[SevenNet-l3i5 (machine-learned potential)] hexagonal PdSc6Si2 [P-62m, hexagonal]: average volume per atom = 20.6 Å^3/atom
[HSE06] tetragonal Ca2Ru4B2Sn3Si [I4mm, tetragonal]: average volume per atom = 17.5 Å^3/atom
[r²SCAN] orthorhombic Au2Ag6Rh [Immm, orthorhombic]: average volume per atom = 16.9 Å^3/atom
[PET-OMat-S (machine-learned potential)] NbTi5C6 [C2/m]: average volume per atom = 10.4 Å^3/atom
[r²SCAN] orthorhombic In3Au4Sb [Pmm2, orthorhombic]: average volume per atom = 21.5 Å^3/atom
[r²SCAN] Ag2HgSnS3Te [Cm]: average volume per atom = 26.7 Å^3/atom
[PBEsol] monoclinic Sn5Co2La4 [C2/m, monoclinic]: average volume per atom = 25.0 Å^3/atom
[MS-PBEl] orthorhombic Ti6ZrHfGe4 [Amm2, orthorhombic]: average volume per atom = 17.1 Å^3/atom
[PET-MAD-S 1.6 (machine-learned potential)] hexagonal Ru3V [P6_3/mmc, hexagonal]: average volume per atom = 13.5 Å^3/atom
[SevenNet-0+D3(BJ) (machine-learned potential)] cubic TiZrSrBaO6 [F-43m, cubic]: average volume per atom = 13.6 Å^3/atom
[r²SCAN] monoclinic Al3In2P2As3 [C2, monoclinic]: average volume per atom = 23.8 Å^3/atom
[LDA] tetragonal ZrNH [P4/nmm, tetragonal]: average volume per atom = 11.0 Å^3/atom
[rVV10] triclinic CuS2C2O6F6 [P-1, triclinic]: average volume per atom = 12.8 Å^3/atom; vs experimental value: volume = 13.02 Å³/atom (diffraction)
[MACE-MPA-0 (machine-learned potential)] orthorhombic Sc5Sb3AsS [Imm2, orthorhombic]: average volume per atom = 23.1 Å^3/atom
[r2SCAN+D3(BJ)] rhombohedral NiPSe3 (nickel phosphorus triselenide) [R-3, rhombohedral] (remark: not the ground state): average volume per atom = 21.2 Å^3/atom
[HSE06] monoclinic TiSiGe [Pm, monoclinic]: average volume per atom = 14.9 Å^3/atom
[r²SCAN] hexagonal Al3RuSc2 [P6_3/mmc, hexagonal]: average volume per atom = 17.1 Å^3/atom
[HSE06] monoclinic AgSbTe [C2/m, monoclinic] (remark: doubtful: it relaxed to a cell whose proportions differ from the given one's by over 8%): average volume per atom = 29.8 Å^3/atom
[PBEsol] Ag2CuSbTe4 [I-42m]: average volume per atom = 30.3 Å^3/atom
[PBEsol] tetragonal NiCo3Pd2Fe2Mn4 [I4mm, tetragonal]: average volume per atom = 12.2 Å^3/atom
[HSE12s] triclinic CdZnZr4O [P-1, triclinic]: average volume per atom = 18.5 Å^3/atom
[r2SCAN+D3(BJ)] monoclinic Sn2CaK2S4 [C2/m, monoclinic]: average volume per atom = 29.6 Å^3/atom
[r2SCAN+D3(BJ)] monoclinic Ga8Te5SeS2 [Pm, monoclinic]: average volume per atom = 27.5 Å^3/atom
[HSE06+D3(BJ)] monoclinic Ga2Se5 [C2/m, monoclinic]: average volume per atom = 23.4 Å^3/atom
[r2SCAN+SOC] monoclinic SnCuPt4 [C2/m, monoclinic]: average volume per atom = 15.6 Å^3/atom
[LDA] hexagonal ZnIn2S4 (indium zinc sulfide) [P6_3mc, hexagonal]: average volume per atom = 21.9 Å^3/atom; vs experimental value: volume = 22.63 Å³/atom (diffraction)
[MACE-MPA-0 (machine-learned potential)] Nb4ReMo [P2/m]: average volume per atom = 17.1 Å^3/atom
[r²SCAN] orthorhombic NiCoRu2 [Pmmm, orthorhombic] (remark: doubtful): average volume per atom = 12.1 Å^3/atom
[PBEsol] orthorhombic Ag2S3 [Fdd2, orthorhombic]: average volume per atom = 22.2 Å^3/atom
[PBEsol] tetragonal AlNi8 [I4/mmm, tetragonal]: average volume per atom = 10.6 Å^3/atom
[PET-MAD-S 1.6 (machine-learned potential)] trigonal Ta2C (ditantalum carbide) [P-31m, trigonal]: average volume per atom = 13.7 Å^3/atom; vs experimental value: Ta2C (P-3m1): volume = 13.77 Å³/atom (293 K, diffraction)
[SevenNet-l3i5 (machine-learned potential)] orthorhombic Cu2SiS3 [Fdd2, orthorhombic]: average volume per atom = 17.8 Å^3/atom